DFT results

At the PBE+D3(BJ) level, PbHfCSn (space group Pmm2) shows a volume of 23.2 Å³/atom. According to rVV10, Rb2CaH4 (space group I4/mmm) has a volume of 20.6 Å³/atom. In the lab, Rb2CaH4 (I4/mmm) shows a volume of 21.43 Å³/atom (diffraction). At the DFT (PBEsol) level, MgSiPAs (space group R3m) (-3% biaxial strain in the (0001) plane) shows a lattice constant a of 3.777 Å, a lattice constant c of 20.64 Å, a density of 3.091 g/cm³, a mean distance to the nearest neighbour of 2.331 Å, a shortest distance from P to its first shell of neighbours of 2.354 Å and a longest distance from P to its first shell of neighbours of 2.573 Å. According to DFT (r2SCAN), Zn3S2Se (space group P-3m1) has a density of 5.505 g/cm³, a mean distance to the nearest neighbour of 2.560 Å, a lattice constant a of 3.637 Å, a lattice constant c of 8.934 Å and a mean distance from the Zn site to its 6 nearest neighbours of 2.575 Å. According to SCAN, B2 ZrRu (space group Pm-3m) has a density of states within about 0.2 eV of the Fermi level of 0.238 states/eV per atom and a mean Fermi velocity of 7.697 10⁵ m/s. At the DFT (PBEsol) level, GeSi6C (space group Pm) (+2% biaxial strain in the (010) plane) shows a volume of 18.1 Å³/atom. According to hybrid DFT (HSE06), ZnSiN2 (space group P3m1) (+2% uniaxial strain along [0001], other dimensions held) has a computed band gap of 1.74 eV. At the GFN1-xTB (tight binding) level, Al7P6As (space group Cm) shows an elastic Debye temperature of 458.0 K. At the HSE06@PBE level, Mg2SnSiN4 (space group I-4) (+0.8% uniaxial strain along [001]) shows a computed band gap of 3.21 eV. At the DFT (PBEsol) level, HfZr3O8 (space group I-42m) (+1.5% biaxial strain in the (110) plane) shows a lattice constant a of 5.072 Å, a lattice constant c of 10.50 Å, a density of 7.133 g/cm³, a mean distance to the nearest neighbour of 2.060 Å, a shortest distance from Zr to its first shell of neighbours of 2.055 Å and a longest distance from Zr to its first shell of neighbours of 2.087 Å. According to SevenNet-0+D3(BJ) (machine-learned potential), Ca2HfSnO6 (space group P4/mmm) has a lowest optical phonon at the zone centre (negative if imaginary) of -126.6 cm⁻¹. According to DFT (r2SCAN), MgSiN2 (space group R-3m) has a computed band gap of 4.89 eV. As measured, MgSiN2 (Pna21) has a band gap of 5.6 eV (X-ray emission and absorption). At the DFT (r2SCAN) level, Cs2Co2O3 (space group Pnma) shows a net magnetic moment of 0.00 μB/atom. At the DFT (PBEsol) level, Rb2KInF6 (space group Fm-3m) shows a density of 3.839 g/cm³, a mean distance to the nearest neighbour of 2.349 Å, a lattice constant a of 9.123 Å and a mean distance from the In site to its 6 nearest neighbours of 2.078 Å. In the lab, it shows a = 9.091 Å (298 K, X-ray powder diffraction). At the rev-vdW-DF2 level, NbSn3S8 (space group Cmmm) (at 1.5 GPa) shows a density of states within about 0.4 eV of the Fermi level of 0.412 states/eV per atom. At the DFT (PBEsol) level, Hf2TiGeO8 (space group P2) (remark: doubtful) shows a hole mass (harmonic mean over directions) of 2.325 m_e.